Simulation summary

| crystal | symmetry | case | measured | functional | remark | result |
|---|---|---|---|---|---|---|
| FeCo2Mn | C2/m | - | - | WC | - | magnetic moment 2.00 μB per atom |
| NiBa2SbO6 | Fm-3m, No. 225 | - | - | PBE+U | - | lattice constant a 8.253 Å |
| ReB4 | Immm | +2.25% biaxial strain in the (010) plane | - | GGA-PBE | - | lattice constant a 3.062 Å; lattice constant b 4.885 Å; lattice constant c 5.810 Å; density 8.770 g/cm³; mean distance to the nearest neighbour 1.884 Å; shortest distance from Re to its first shell of neighbours 2.218 Å |
| Cd2BaPAs | P4mm, No. 99 | - | - | BLYP | doubtful: it includes the strain energy of another functional's geometry | formation energy -0.61 eV per atom |
| AlIn3P4 | I-42m, No. 121 | - | - | GGA-PBEsol | - | volume 23.9 Å³ per atom |
| CoFe | P-6m2 | - | CoFe (Pm-3m): volume 11.66 Å³/atom (diffraction) | GGA-PBE | doubtful: a missing or small moment may come from starting with too little spin, or none | volume 10.2 Å³ per atom |
| zinc blende CdSe | - | +0.75% shear strain between [001] and [110] | - | GGA-PBEsol | - | energy relative to the unstrained cell 0.121 meV/atom; shear stress 0.167 GPa |
| VTiSi4 | F222, No. 22 | at 1.5 GPa | - | r2SCAN meta-GGA | - | calculated band gap 0.00 eV |
| Bi4Se3Te3 | - | atomically thin sheet | - | GGA-PBE | - | formation energy -0.32 eV per atom |
| NbTaNa2O6 | P4/mmm, No. 123 | - | - | r2SCAN meta-GGA | doubtful: it includes the strain energy of another functional's geometry | formation energy -2.80 eV per atom |
| Ga2BP3 | Imm2, No. 44 | +3% biaxial strain in the (001) plane | - | r²SCAN+D4 | - | electron effective mass 0.33 electron masses |
| Al2GaMn2Ge | P4mm, No. 99 | +0.8% biaxial strain in the (001) plane | - | GGA-PBE | - | strain normal to the (001) plane -0.432 % |
| Al2ScP3 | P-6m2, No. 187 | - | - | GGA-PBE | doubtful: it includes the strain energy of another functional's geometry | formation energy -0.70 eV per atom |
| BiSbN2F2 | - | atomically thin sheet | - | PBE+D3(BJ) | - | electron affinity 4.42 eV |
| RhBaSrO4 | I4mm, No. 107 | - | - | GGA-PBEsol | - | lattice constant a 3.929 Å; lattice constant c 12.93 Å; density 6.522 g/cm³; mean distance to the nearest neighbour 2.156 Å; shortest distance from Sr to its first shell of neighbours 2.557 Å; longest distance from Sr to its first shell of neighbours 2.784 Å |
| 14H-SiC | - | -1.2% biaxial strain in the (0001) plane | unstrained SiC (phase not stated): electron mass 0.6 m_e (mean value) | GGA-PBE | - | electron effective mass 0.48 electron masses |
| hcp Al | P6_3/mmc, No. 194 | +3% shear strain between [1-100] and [11-20] | - | EAM (force field) | - | lowest optical phonon at the zone centre (negative if imaginary) 126.5 cm⁻¹ |
| PtZrSi | F-43m, No. 216 | - | - | r2SCAN meta-GGA | without LO-TO splitting | highest zone-center phonon 264 cm⁻¹ |
| Sc2YLaO6 | I-42m, No. 121 | +0.5% biaxial strain in the (110) plane | - | GGA-PBEsol | - | lattice constant a 5.591 Å; lattice constant c 8.051 Å; density 5.460 g/cm³; mean distance to the nearest neighbour 2.120 Å; shortest distance from O to its first shell of neighbours 2.012 Å; longest distance from O to its first shell of neighbours 2.087 Å |
| MgCdCl4 | - | sheet, +2% uniaxial strain in its plane, at right angles to a shortest lattice vector | - | PBE+D3(BJ) | - | calculated band gap 4.46 eV |
| Mg6S4TeSe | P3 | -1.2% biaxial strain in the (0001) plane | - | GGA-PBEsol | - | strain normal to the (0001) plane 1.258 % |
| In2GaNSb2 | P3m1 | - | - | PET-OMat-S (machine-learned potential) | without LO-TO splitting | highest zone-center phonon 470 cm⁻¹ |
| Pt2CuAl | P4/mmm | +1% biaxial strain in the (100) plane | - | DFT-LDA | - | density of states within about 0.2 eV of the Fermi level 0.204 states/eV per atom; mean Fermi velocity 5.723 10⁵ m/s |
| Mo2W3Ta | Cm, No. 8 | -3% uniaxial strain along [010] | - | CHGNet 0.3.0 (machine-learned potential) | - | volume 16.3 Å³ per atom |